Nb4Ga2C (Fd-3m)
functional: r²SCAN
cell volume per atom: 15.2 Å^3/atom

monoclinic Li2SbF5 (Cm)
functional: HSE06
calculated band-gap energy: 6.55 eV

orthorhombic ordered Mg0.5Zn0.5S (Pna2_1)
functional: a fit to the RPA's screening (on r²SCAN's bands)
range-separation parameter: 1.24 Å⁻¹

monoclinic Na2CO3
functional: r²SCAN
calculated band-gap energy: 4.84 eV

monoclinic Zn2MgSe3 (Cc)
functional: evGW0
calculated band-gap energy: 3.44 eV

rock-salt ZrN (Fm-3m)
functional: r²SCAN
formation energy per atom: -1.94 eV/atom
experiment: formation enthalpy -87 kcal/mol (298 K)

monoclinic As2TeSe2 (C2/m), start: r²SCAN
functional: GW (G₀W₀@r²SCAN)
calculated band-gap energy: 1.16 eV
experiment: As2TeSe2 (amorphous): optical gap 1.0 eV (298 K, photon energy where absorption coefficient is about 8 cm-1, optical transmission)

orthorhombic GaZnAgTe3 (C222_1)
functional: r²SCAN
electronic contribution to the dielectric constant from r2SCAN: 9.25

tetragonal AlAgGeSe4 (I-4)
functional: G₀W₀@r²SCAN (with r²SCAN's spin-orbit coupling added)
calculated G0W0+SOC direct band gap: 2.67 eV
calculated difference between the direct and fundamental band gaps (G0W0+SOC): 0.00 eV

monoclinic WLu2O6 (P2/c)
functional: r²SCAN
elongation of the equilibrium morphology: 1.03
flatness of the equilibrium crystal shape: 1.05
area fraction of the dominant facet family in the Wulff shape: 42 %
mean surface energy of the equilibrium morphology: 1.079 J/m^2
E_form (5 nm NP): -3.174 eV/atom
particle sphericity from the Wulff construction: 0.89

L12 Ni3Co (Pm-3m)
functional: r²SCAN
largest atom-resolved magnetic moment: 2.08 Bohr magnetons
saturation magnetisation μ_0M_s: 1.14 T
magnitude of the spin polarisation of the Fermi-level density of states: 80 %
energy of the lowest non-ferromagnetic order relative to the ferromagnetic state: 70 meV per magnetic atom
experiment: Ni3Co (Fm-3m): ordered moment 1.9 μB (for Co, neutron diffraction), saturation moment per atom 0.9 μB (extrapolated to 0 K and infinite field, magnetic induction)

BaAg2 (Imma), (011) surface
functional: RPBE
remark: relaxed again into space group P6/mmm, with a volume 14% larger than its try's
RPBE adsorption energy of CO: -0.23 eV
C adsorption energy (RPBE): 4.48 eV
ΔE_C* − ΔE_CO* from RPBE: 4.71 eV

cubic BiPb31Se32 (Pm-3m)
functional: r²SCAN+rVV10
net magnetic moment μ: 0.00 Bohr magnetons per atom

monoclinic CoLa2 (C2/m), F interstitial defect (F_i)
functional: r²SCAN+rVV10
remark: with a doubt in its output
interstitial fluorine binding energy: 5.74 eV

hexagonal InPtHo (P-62m)
functional: GGA-PBEsol
calculated density: 12.63 g/cm3
ΔE vs. competing phases: -69 meV per atom
DOS(E_F): 0.79 per eV per atom

Zr6O2N (P-31m)
functional: r²SCAN
calculated density: 6.87 g/cm3
ΔE vs. competing phases: 13 meV per atom
cohesive energy of the solid: 6.73 eV/atom
DOS(E_F): 0.57 per eV per atom

Ba2W3O10 (C2/m)
functional: r²SCAN+rVV10
net magnetic moment μ: 0.00 Bohr magnetons per atom

CaInI3 (Cmcm)
functional: r²SCAN+rVV10
calculated density: 4.57 g/cm3
ΔE vs. competing phases: 14 meV per atom
cohesive energy of the solid: 3.13 eV/atom

trigonal Al2SrSi2 (P-3m1), (20-21) facet
functional: r²SCAN
E_vac − E_F: 3.09 eV

scheelite-type VScO4
functional: HSE06
calculated smallest valence-to-conduction band separation at the same k-point: 3.98 eV
experiment: VScO4 (I41/amd): optical gap 3.49 eV (77 K, lowest band of the luminescence excitation spectrum)

Heusler GaTiCo2, vacancy: Co
functional: r²SCAN, with the LDA for the positron
positron bulk lifetime τ_b: 104 ps
positron weight inside a 2 Å radius of the cobalt vacancy centre: 82 %

rhombohedral Ca4Se3 (R-3m)
functional: r²SCAN
bulk modulus: 40 GPa

cubic Cu7HoLa8O24 (Pm-3m)
functional: r²SCAN+U
remark: 4f moments left out
net magnetic moment μ: 0.04 Bohr magnetons per atom

orthorhombic ZnLuRbSe3 (Cmcm)
functional: r²SCAN
remark: no self-trapped carrier was found
E_ST (hole): 0.00 eV